face-centered cubic Cu by WC (remark: doubtful) → polycrystalline longitudinal sound velocity 5.225 km s⁻¹, transverse sound velocity v_t of the polycrystalline aggregate 2.515 km s⁻¹, Θ_D (elastic) 374.4 K; vs experimental value: longitudinal speed of sound 4.76 km/s (293 K, ultrasonic), transverse speed of sound 2325 m/s (293 K), Debye temperature 315 K (3-layer polytype, calorimetric, fitted where Cm = half of 3R)
L12 Pd3Sn (Pm-3m) by PET-OMAD-S (machine-learned potential) → polycrystalline longitudinal sound velocity 4.678 km s⁻¹, transverse sound velocity v_t of the polycrystalline aggregate 2.340 km s⁻¹, Θ_D (elastic) 312.3 K
LiPb2O6I (Fm-3m) by MACE-MPA-0 (machine-learned potential) → polycrystalline longitudinal sound velocity 3.782 km s⁻¹, transverse sound velocity v_t of the polycrystalline aggregate 1.667 km s⁻¹, Θ_D (elastic) 236.6 K
Mn2SiO4 (Fd-3m) by PET-OMat-S (machine-learned potential) (remark: not the ground state) → polycrystalline longitudinal sound velocity 7.707 km s⁻¹, transverse sound velocity v_t of the polycrystalline aggregate 4.147 km s⁻¹, Θ_D (elastic) 622.4 K; vs experimental value: Mn2SiO4 (Pnma): longitudinal speed of sound 6.99 km/s (300 K, isotropic average, from elastic constants), Debye temperature 535 K (300 K, from elastic constants); Mn2SiO4 (olivine, Pnma): transverse speed of sound 3.636 km/s (single crystal, 298 K, Hill average of single-crystal constants, resonance)
VFeSi (F-43m) by PET-OMat-S (machine-learned potential) → polycrystalline longitudinal sound velocity 6.982 km s⁻¹, transverse sound velocity v_t of the polycrystalline aggregate 3.553 km s⁻¹, Θ_D (elastic) 496.9 K
SiGe (P63/mmc) by r²SCAN → polycrystalline longitudinal sound velocity 5.152 km s⁻¹, transverse sound velocity v_t of the polycrystalline aggregate 2.637 km s⁻¹, Θ_D (elastic) 336.5 K
FeCoAl2 (Fm-3m) by MACE-MPA-0 (machine-learned potential) → polycrystalline longitudinal sound velocity 7.509 km s⁻¹, transverse sound velocity v_t of the polycrystalline aggregate 4.476 km s⁻¹, Θ_D (elastic) 651.5 K
SnS (Fm-3m), keeping the PbS lattice by AM05 → polycrystalline longitudinal sound velocity 4.068 km s⁻¹, transverse sound velocity v_t of the polycrystalline aggregate 2.452 km s⁻¹, Θ_D (elastic) 273.0 K; vs experimental value: unstrained SnS (Pnma): longitudinal speed of sound 3715 m/s (ultrasonic pulse echo), transverse speed of sound 1701 m/s (ultrasonic pulse echo), Debye temperature 190 K (effective lattice temperature seen by Sn, high-temperature region, 119Sn Mössbauer recoil-free fraction)
cubic Mg2Ge by PBEsol → polycrystalline longitudinal sound velocity 5.973 km s⁻¹, transverse sound velocity v_t of the polycrystalline aggregate 3.740 km s⁻¹, Θ_D (elastic) 440.9 K; vs experimental value: Debye temperature 492 K (from elastic constants measured by sound velocities at 80-300 K)
cubic MoO3 by PET-MAD-S 1.6 (machine-learned potential) → polycrystalline longitudinal sound velocity 9.019 km s⁻¹, transverse sound velocity v_t of the polycrystalline aggregate 4.991 km s⁻¹, Θ_D (elastic) 693.1 K; vs experimental value: MoO3 (Pnma): Debye temperature 340 K (calorimetric, specific heat)
NbFeP (F-43m) by PET-OMat-S (machine-learned potential) → polycrystalline longitudinal sound velocity 6.900 km s⁻¹, transverse sound velocity v_t of the polycrystalline aggregate 3.823 km s⁻¹, Θ_D (elastic) 520.8 K
NaCl-type SnAs by PET-MAD-S 1.6 (machine-learned potential) → polycrystalline longitudinal sound velocity 4.170 km s⁻¹, transverse sound velocity v_t of the polycrystalline aggregate 2.317 km s⁻¹, Θ_D (elastic) 266.7 K; vs experimental value: Debye temperature 204 K (single crystal, calorimetric, T^3 term of low-temperature specific heat)
MoRu2Al (Fm-3m) by SevenNet-l3i5 (machine-learned potential) → polycrystalline longitudinal sound velocity 5.992 km s⁻¹, transverse sound velocity v_t of the polycrystalline aggregate 2.598 km s⁻¹, Θ_D (elastic) 359.6 K
SnSi11 (Cm) by GFN1-xTB (tight binding) → polycrystalline longitudinal sound velocity 7.304 km s⁻¹, transverse sound velocity v_t of the polycrystalline aggregate 4.043 km s⁻¹, Θ_D (elastic) 474.1 K
Ge5Sn7 (P3m1) by PBE (remark: doubtful) → polycrystalline longitudinal sound velocity 3.786 km s⁻¹, transverse sound velocity v_t of the polycrystalline aggregate 2.166 km s⁻¹, Θ_D (elastic) 227.5 K
MgAuF3 (Pm-3m) by PET-MAD-S 1.6 (machine-learned potential) → polycrystalline longitudinal sound velocity 4.479 km s⁻¹, transverse sound velocity v_t of the polycrystalline aggregate 2.254 km s⁻¹, Θ_D (elastic) 326.8 K
Mg2Sb (Fm-3m), keeping the Mg2Pb lattice by SevenNet-0 (machine-learned potential) → polycrystalline longitudinal sound velocity 3.717 km s⁻¹, transverse sound velocity v_t of the polycrystalline aggregate 1.713 km s⁻¹, Θ_D (elastic) 189.9 K
V2WTi (Fm-3m) by PET-OMat-S (machine-learned potential) → polycrystalline longitudinal sound velocity 4.821 km s⁻¹, transverse sound velocity v_t of the polycrystalline aggregate 1.879 km s⁻¹, Θ_D (elastic) 257.9 K
SnSe2 (Pa-3) by PBE (remark: doubtful: the cell is unstable against strain in DFT) → polycrystalline longitudinal sound velocity 2.832 km s⁻¹, transverse sound velocity v_t of the polycrystalline aggregate 0.878 km s⁻¹, Θ_D (elastic) 95.16 K; vs experimental value: SnSe2 (1T, CdI2-type, P-3m1): Debye temperature 180 K (powder, calorimetric, low-temperature heat capacity)
BaPtBi (P213) by PBE → polycrystalline longitudinal sound velocity 2.610 km s⁻¹, transverse sound velocity v_t of the polycrystalline aggregate 1.164 km s⁻¹, Θ_D (elastic) 120.8 K
Al (Fm-3m) by PET-MAD-S 1.6 (machine-learned potential) → polycrystalline longitudinal sound velocity 6.669 km s⁻¹, transverse sound velocity v_t of the polycrystalline aggregate 3.334 km s⁻¹, Θ_D (elastic) 442.5 K; vs experimental value: longitudinal speed of sound 6300 m/s (typical value), transverse speed of sound 3.13 km/s (polycrystal, commercial purity foil, ultrasonic velocity), Debye temperature 390 K (fcc, calorimetric)
Ta2WOs (Fm-3m) by PET-OMat-S (machine-learned potential) → polycrystalline longitudinal sound velocity 4.855 km s⁻¹, transverse sound velocity v_t of the polycrystalline aggregate 2.617 km s⁻¹, Θ_D (elastic) 341.1 K
epsilon-FeSi-type NiSi by MACE-MPA-0 (machine-learned potential) → polycrystalline longitudinal sound velocity 6.544 km s⁻¹, transverse sound velocity v_t of the polycrystalline aggregate 3.187 km s⁻¹, Θ_D (elastic) 476.4 K; vs experimental value: NiSi (Pnma): Debye temperature 497 K (single crystal, calorimetric, T^3 term of the low-temperature specific heat)
TaAg3 (Pm-3m) by MACE-MPA-0 (machine-learned potential) → polycrystalline longitudinal sound velocity 3.726 km s⁻¹, transverse sound velocity v_t of the polycrystalline aggregate 1.694 km s⁻¹, Θ_D (elastic) 216.4 K